DFT results

| crystal | symmetry | theory | formation energy per atom [eV atom⁻¹] | experiment |
|---|---|---|---|---|
| CdAl₂O₄ (cadmium aluminate) | P-42m | SevenNet-l3i5 (machine-learned potential) | -2.36 | CdAl2O4 (Fd-3m): formation enthalpy -1917 kJ/mol (298 K, Kubaschewski's thermochemical tables) |